{"formula": "AgTlS", "sg": "Pnma, orthorhombic", "xc": "HSE06", "calculated smallest valence-to-conduction band gap at the same k-point [eV]": 1.097}
{"formula": "CdHg2Zn2S5", "sg": "Imm2, orthorhombic", "case": "in the unit cell of CdHg2Zn2Se5", "xc": "HSE06", "calculated smallest valence-to-conduction band gap at the same k-point [eV]": 1.135}
{"formula": "diamond-cubic Ge", "case": "at p = 1 GPa", "xc": "HSE06", "calculated smallest valence-to-conduction band gap at the same k-point [eV]": 0.914}
{"formula": "zinc blende MgSe", "case": "under biaxial strain of +1.2% in the (111) plane", "xc": "HSE06", "calculated smallest valence-to-conduction band gap at the same k-point [eV]": 3.488, "expt.": "unstrained MgSe (zinc blende, F-43m): band gap 4.05 eV (300 K)"}
{"formula": "Sb4Se3", "sg": "Pnma, orthorhombic", "case": "at p = 2 GPa", "xc": "N12-SX", "calculated smallest valence-to-conduction band gap at the same k-point [eV]": 1.323}
{"formula": "GeSiO4", "sg": "Cmmm, orthorhombic", "case": "under biaxial strain of -2% in the (001) plane", "xc": "PBEsol+D3", "calculated smallest valence-to-conduction band gap at the same k-point [eV]": 3.455}
{"formula": "alpha-Ga2O3", "sg": "R-3c, rhombohedral", "case": "under biaxial strain of -2.4% in the (10-10) plane", "xc": "HSE06", "calculated smallest valence-to-conduction band gap at the same k-point [eV]": 5.061, "expt.": "unstrained Ga2O3 (corundum, R-3c): smallest direct gap 5.32 eV"}
{"formula": "SnZn3Se3Te", "sg": "P3m1, trigonal", "xc": "PBEsol", "calculated smallest valence-to-conduction band gap at the same k-point [eV]": 0.886}
{"formula": "MgCdSTe", "sg": "Pmm2, orthorhombic", "case": "under biaxial strain of -3% in the (001) plane", "xc": "revPBE0", "calculated smallest valence-to-conduction band gap at the same k-point [eV]": 2.583}
{"formula": "Cs3K2AgSb2", "sg": "R-3m, rhombohedral", "case": "under biaxial strain of -4.5% in the (0001) plane", "xc": "TPSSh", "calculated smallest valence-to-conduction band gap at the same k-point [eV]": 2.130, "energy relative to the unstrained structure [meV/atom]": 22.04, "mean in-plane normal stress in the tension-positive convention [GPa]": -1.965}
{"formula": "InGa2Al2P5", "sg": "Cm, monoclinic", "xc": "GW (G₀W₀@HSE06)", "calculated smallest valence-to-conduction band gap at the same k-point [eV]": 2.467}
{"formula": "Mg2BeS3", "sg": "Cc, monoclinic", "case": "under +4.5% shear between [010] and [001]", "xc": "optB86b-vdW", "calculated smallest valence-to-conduction band gap at the same k-point [eV]": 3.598}
{"formula": "In3Al2As5", "sg": "R3m, rhombohedral", "case": "under uniaxial strain of +3% in the [0001] direction", "xc": "GW (G₀W₀@r²SCAN)", "calculated smallest valence-to-conduction band gap at the same k-point [eV]": 0.816}
{"formula": "Ag2PbGeS2Se2", "sg": "C2, monoclinic", "xc": "PBEsol0", "calculated smallest valence-to-conduction band gap at the same k-point [eV]": 2.369}
{"formula": "thorianite (ThO2)", "xc": "HSE06", "calculated smallest valence-to-conduction band gap at the same k-point [eV]": 6.261, "expt.": "band gap 5.5 eV (approximate)"}
{"formula": "Al2O3", "sg": "C2/m", "case": "on the lattice of Ga2O3", "xc": "HSE06", "calculated smallest valence-to-conduction band gap at the same k-point [eV]": 5.729, "expt.": "unstrained Al2O3 (α, R-3c): band gap 8.8 eV (direct)"}
{"formula": "In2Ga5As7", "sg": "R3m, rhombohedral", "xc": "HSE06", "calculated smallest valence-to-conduction band gap at the same k-point [eV]": 0.638, "directionally averaged hole effective mass (harmonic mean) [m_0]": 0.150}
{"formula": "SrCaBiI", "sg": "R3m, rhombohedral", "xc": "LAK", "calculated smallest valence-to-conduction band gap at the same k-point [eV]": 1.369}
{"formula": "Cd6Te5Se", "sg": "Cm", "case": "+2.25% biaxial strain in the (010) plane, other dimensions held", "xc": "r²SCAN", "calculated smallest valence-to-conduction band gap at the same k-point [eV]": 0.799}
{"formula": "SrYAuSTe2", "sg": "Cmcm, orthorhombic", "xc": "PBEsol", "calculated smallest valence-to-conduction band gap at the same k-point [eV]": 0.582}
{"formula": "KLaSe2", "sg": "P63/mmc, hexagonal", "xc": "RS-DDH", "calculated smallest valence-to-conduction band gap at the same k-point [eV]": 3.833}
{"formula": "KLaTi2O6", "sg": "Imm2, orthorhombic", "xc": "GW (G₀W₀@PBEsol)", "calculated smallest valence-to-conduction band gap at the same k-point [eV]": 3.633}
{"formula": "LiCuSe", "sg": "F-43m, cubic", "xc": "HSE06", "calculated smallest valence-to-conduction band gap at the same k-point [eV]": 1.720}
{"formula": "InGa3NP2As", "sg": "Pmm2, orthorhombic", "case": "under biaxial strain of +3% in the (001) plane", "xc": "optB86b-vdW", "remark": "doubtful: the gap is so narrow that the bands may be crossed or inverted", "calculated smallest valence-to-conduction band gap at the same k-point [eV]": 0.056}
{"formula": "PdTeO4", "sg": "C2/c, monoclinic", "xc": "DD-RSH-CAM", "calculated smallest valence-to-conduction band gap at the same k-point [eV]": 2.771}
{"formula": "ZrIrSb", "sg": "F-43m", "xc": "HSE06", "calculated smallest valence-to-conduction band gap at the same k-point [eV]": 2.451, "expt.": "smallest direct gap 1.9 eV (powder, diffuse reflectance)"}
{"formula": "B4P3Sb", "sg": "P3m1, trigonal", "case": "+1% strain along [1-100], no Poisson relaxation", "xc": "HSE06", "calculated smallest valence-to-conduction band gap at the same k-point [eV]": 1.809}
{"formula": "CsAgHfF6", "sg": "P312, trigonal", "xc": "PBEsol", "calculated smallest valence-to-conduction band gap at the same k-point [eV]": 3.317}
{"formula": "Zn5STe4", "sg": "R3m, rhombohedral", "xc": "r²SCAN", "calculated smallest valence-to-conduction band gap at the same k-point [eV]": 0.973}
{"formula": "Cs2CaCdBi2", "sg": "P-4m2", "xc": "r²SCAN", "calculated smallest valence-to-conduction band gap at the same k-point [eV]": 0.643}
{"formula": "LaYO2H2", "sg": "P-4m2, tetragonal", "xc": "vdW-DF2", "calculated smallest valence-to-conduction band gap at the same k-point [eV]": 3.691}
{"formula": "Ca3Cd2Cu2As4", "sg": "P-3m1, trigonal", "xc": "HISS", "calculated smallest valence-to-conduction band gap at the same k-point [eV]": 1.319}